Computed values

Task: estimate the HSE06 result for LiCrGe₂O₆(001) surface in C2/c (10.2 Å thick).
Answer: calculated band gap 2.83 eV

Q: What does v2-sregTM give for HfTaGe in I4/mmm?
A: The density of states within about 0.4 eV of the Fermi level is 0.452 states/eV per atom.

Q: What does SOGGA give for Ti₂GaC in R3m?
A: The density of states within about 0.2 eV of the Fermi level is 0.326 states/eV per atom and the mean Fermi velocity is 4.443 10⁵ m/s.

Q: What does GGA-PBEsol give for AuCu₂SiS₄(100) surface in I4̄2m (8.0 Å thick)?
A: The density of states within about 0.2 eV of the Fermi level is 0.592 states/eV per atom.

Q: What does HISS give for the Va_{Zn}× defect (13-fold site) in BaLa₂Zn₃ in P4/mmm (supercell size: 24 atoms)?
A: The density of states within about 0.4 eV of the Fermi level is 0.724 states/eV per atom.

Task: estimate the LDA result for Si substituting for Ni in Zr3NiO in Cmcm (1 in 6) (remark: doubtful: it includes the strain energy of another functional's geometry).
Answer: substitution energy -0.71 eV

Task: estimate the GGA-PBEsol result for the (010) surface of Tl5BiTe4 in C2/m (9.0 Å film).
Answer: calculated band gap 0.50 eV

Q: What does SevenNet-l3i5 (machine-learned potential) give for Li₂ZnSi in F4̄3m?
A: The bulk modulus is 56 GPa.

Q: What does PET-OMat-S (machine-learned potential) give for the (10-11) surface of ZrFe6Ge6 in P6/mmm (3.8 Å film) (remark: not the ground state)?
A: The surface energy is 1.26 J/m².

Task: estimate the LDA result for the (11-20) surface of InAlAs2 in P3m1 (4.1 Å film).
Answer: ionization energy 5.60 eV

Q: What does SG4 give for Zr6TiC7 in R-3m?
A: The density of states within about 0.4 eV of the Fermi level is 0.170 states/eV per atom.

Task: estimate the r²SCAN result for Mo₂GaC MAX phase(101̄0) surface (7.9 Å thick).
Answer: calculated band gap 0.00 eV
Measurements on bulk Mo2GaC (MAX phase, P63/mmc) find a band gap of 0 eV (a metal, no gap).

Task: estimate the HSE06 result for CsFe₂P₂ in I4/mmm.
Answer: density of states within about 0.4 eV of the Fermi level 0.480 states/eV per atom

Task: estimate the optB88-vdW result for a neutral Se vacancy in Bi3Te2Se in P-3m1 (36-atom cell, from the pure elements) (remark: doubtful: it includes the strain energy of another functional's geometry).
Answer: formation energy 2.13 eV

Q: What does LDA give for the Se_{C} defect in Ti₂AlC MAX phase (site fraction 1/8)?
A: The density of states within about 0.4 eV of the Fermi level is 0.458 states/eV per atom.

Task: estimate the r²SCAN result for the Va_{Na}× defect in sodium manganese trichloride (NaMnCl₃) in R3̄ (supercell size: 30 atoms).
Answer: mean outward shift of the defect site's first shell of neighbours 0.072 Å and largest shift of a host atom 0.119 Å

Task: estimate the GGA-PBEsol result for Mn₆Ge₂P in P6̄2m (remark: doubtful: it relaxed to a cell whose proportions differ from the given one's by over 8%).
Answer: elastic constant C13 164.5 GPa, elastic constant C33 212.5 GPa, elastic constant C44 119.8 GPa, largest spin moment on one atom 2.628 μB, Poisson's ratio (Hill average) 0.313 and longitudinal speed of sound in a polycrystal 6.231 km/s

Task: estimate the r2SCAN+rVV10 result for Ag₄TaNb₃O₁₂ in Im3̄m.
Answer: volume 12.3 Å³ per atom

Task: estimate the GGA-PBEsol result for LaScZn₂(110) surface in P4/mmm (4.9 Å thick).
Answer: work function 3.22 eV

Task: estimate the GAM result for Ca₂CuF₈ in C2/m.
Answer: largest spin moment on one atom 0.497 μB

Task: estimate the r²SCAN result for Zr₂Zn₂GaAl(112̄0) surface in P6̄m2 (4.3 Å thick).
Answer: mean distance to the nearest neighbour 2.773 Å, distance between the film's outermost nuclei 2.691 Å and shortest distance between two atoms 2.757 Å

Task: estimate the GGA-PBEsol result for SrYZn₂Ga₂ in P3̄m1.
Answer: density of states within about 0.2 eV of the Fermi level 0.391 states/eV per atom, shear modulus (Hill average) 41.57 GPa, Young's modulus (Hill average) 100.4 GPa, elastic constant C11 144.9 GPa, elastic constant C12 23.96 GPa and elastic constant C13 30.34 GPa

Task: estimate the HSE06 result for the Cu_{Ni} defect in Ti₄Ni₂O in Fd3̄m (site fraction 1/8).
Answer: density of states within about 0.4 eV of the Fermi level 0.335 states/eV per atom, spin polarisation near the Fermi level 15.11 %, net spin moment of the cell 14.07 μB and largest spin moment on one atom 0.636 μB

Q: What does MACE-MPA-0 (machine-learned potential) give for Ga₃AlSb₄ in Amm2?
A: The volume is 29.8 Å³ per atom.

Task: estimate the r²SCAN result for NdCoAsO in P4/nmm.
Answer: density of states within about 0.2 eV of the Fermi level 1.215 states/eV per atom, spin polarisation near the Fermi level 84.81 % and largest spin moment on one atom 2.811 μB
When NdCoAsO (P4/nmm) is measured, the ordered moment is 1.39 μB (tetragonal ZrCuSiAs type, for Nd, 0.3 K, powder neutron diffraction).

Task: estimate the PET-MAD-S 1.6 (machine-learned potential) result for Sc₃BiS₆ in P2₁/m.
Answer: lowest optical phonon at the zone centre (negative if imaginary) 33.94 cm⁻¹

Task: estimate the SG4 result for Cu₂AgZn₄ in C2/m.
Answer: density of states within about 0.4 eV of the Fermi level 0.244 states/eV per atom

Task: estimate the v2-sregTM result for a freestanding sheet of YSiTe₃ in P3̄1m (2L).
Answer: hole mass (harmonic mean over directions) 0.269 m_e

Q: What does r²SCAN give for the Ga_{Ge} defect in magnesium orthogermanate (Mg₂GeO₄) in Imma (site fraction 1/4)?
A: The lattice constant a is 5.903 Å, the lattice constant b is 5.844 Å, the lattice constant c is 8.434 Å, the mean distance from the doped site to its 6 nearest neighbours is 2.001 Å and the change in volume per atom is 0.695 %.

Q: What does r²SCAN give for TaPt₂(010) surface in Immm (9.8 Å thick)?
A: The density of states within about 0.2 eV of the Fermi level is 0.725 states/eV per atom.

Q: What does N12-SX give for a sheet of HgVO3 in P-1 (2 layers)?
A: The electron affinity is 5.06 eV.

Task: estimate the SevenNet-l3i5 (machine-learned potential) result for Fe2CoPd in P4/mmm.
Answer: shear modulus (Hill average) 52.98 GPa, Young's modulus (Hill average) 139.9 GPa, elastic constant C11 179.5 GPa, elastic constant C12 67.67 GPa, elastic constant C13 137.4 GPa and elastic constant C33 212.7 GPa